ordered Hf₀.₅Zr₀.₅N in R3̄m / AM05 / density of states within about 0.4 eV of the Fermi level 0.314 states/eV per atom
ordered InSe₀.₇₅S₀.₂₅ in Pm3̄m, ε_[111] = -1.5%, uniaxial / LDA / density of states within about 0.2 eV of the Fermi level 0.505 states/eV per atom / energy relative to the unstrained cell 0.438 meV/atom / uniaxial stress, positive in tension -0.498 GPa
Al11 Ti3 W2 in P4mm / PBEsol / density 5.520 g/cm³ / mean distance to the nearest neighbour 2.717 Å / lattice constant a 3.842 Å / lattice constant c 16.47 Å / mean distance from the W site to its 12 nearest neighbours 2.785 Å
ordered In₀.₂₅Al₀.₇₅Sb in P4̄m2 / LDA / elastic constant C33 77.97 GPa / elastic constant C44 35.39 GPa
Pt1 Rh2 in R32 / PBEsol (remark: doubtful) / density 15.64 g/cm³
Ca1 O6 Pb1 Ti2 in P4/mmm, under 4.5 GPa / GLLB-SC / calculated band gap 3.8 eV
Ga2 Mg4 O7 in P6₃/mmc, under 8 GPa / PBEsol / lattice constant a 3.181 Å / lattice constant c 31.75 Å / density 4.160 g/cm³ / mean distance to the nearest neighbour 1.925 Å / shortest distance from Ga to its first shell of neighbours 1.837 Å / longest distance from Ga to its first shell of neighbours 2.061 Å
TiHfO4 in Cmmm, -0.8% biaxial strain in the (001) plane / GLLB-SC / electron effective mass 1.23 electron masses
Ga1 N2 Y1 in P3m1 / vdW-DF2 / electron effective mass 0.10 electron masses
Sr2NbRuO6 in P4/mcc / PBEsol / density 6.230 g/cm³ / mean distance to the nearest neighbour 2.104 Å / lattice constant a 5.581 Å / lattice constant c 7.960 Å
ZnSnAsSb in R3m, -2% uniaxial strain along [1-100] / PBEsol / volume 27 Å³ per atom
Ca1 O6 Ru2 Sr1 in Amm2 / PBEsol / volume 11 Å³ per atom
Bi1 Cu1 O1 Se1 in P4/nmm / PBEsol / lattice constant a 3.899 Å / lattice constant c 8.888 Å / density 9.034 g/cm³ / mean distance to the nearest neighbour 2.404 Å / shortest distance from Se to its first shell of neighbours 2.485 Å / longest distance from Se to its first shell of neighbours 2.485 Å; vs expt.: a = 3.929, c = 8.929 Å (powder XRD), density = 8.9 g/cm³ (ZrCuSiAs type, 298 K, theoretical density from lattice parameters)
Cl6 Cs2 Ti1 in Fm3̄m / PBEsol / volume 29 Å³ per atom; vs expt.: volume = 29.64 Å³/atom (diffraction)
SnGeS2 in Pmn21 / r²SCAN+rVV10 (remark: doubtful: it includes the strain energy of another functional's geometry) / formation energy -0.4 eV per atom
Ba1 O3 Ti1 in Amm2, -2.4% (001) biaxial strain / PBEsol (remark: doubtful) / longest distance from Ba to its first shell of neighbours 2.974 Å